{"formula": "α-stannous sulfide", "xc": "LDA", "mean atomic volume [Å3/atom]": 23.0, "experiment": "volume 24.19 Å³/atom (diffraction)"}
{"formula": "TiTa2Mo", "sg": "Fm-3m", "case": "on the lattice of TiV2Mo", "xc": "r²SCAN", "mean nearest-neighbour distance [Å]": 2.667, "average nearest-neighbor distance at the 8-coordinate Ta site [Å]": 2.667}
{"formula": "RhGe2", "sg": "Fm-3m", "xc": "RPA@r²SCAN", "E_f [eV per atom]": -0.23}
{"formula": "CdInGaSe2Te2", "sg": "C2", "xc": "PET-MAD-S 1.6 (machine-learned potential)", "remark": "without LO-TO splitting", "highest phonon wavenumber at q = 0 (without LO–TO splitting) [cm-1]": 234}
{"formula": "In4Ga2N3As3", "sg": "P3m1", "xc": "PET-OMAD-S (machine-learned potential)", "bulk modulus [GPa]": 80}
{"formula": "Rb2NaAsF6", "sg": "Fm-3m", "xc": "N12", "softest optical mode frequency at q = 0 (negative if unstable) [cm-1]": 43.44, "one-third of the trace of the high-frequency dielectric tensor": 2.277, "directionally averaged long-wavelength refractive index": 1.509, "birefringence (ne − no)": 0.000}
{"formula": "Sr6ZrSe8", "sg": "Fm-3m", "xc": "PBEsol", "static dielectric constant ε0": 12.7}
{"formula": "BaAs2Te4", "sg": "R-3m", "xc": "rVV10", "remark": "without LO-TO splitting", "highest phonon wavenumber at q = 0 (without LO–TO splitting) [cm-1]": 176}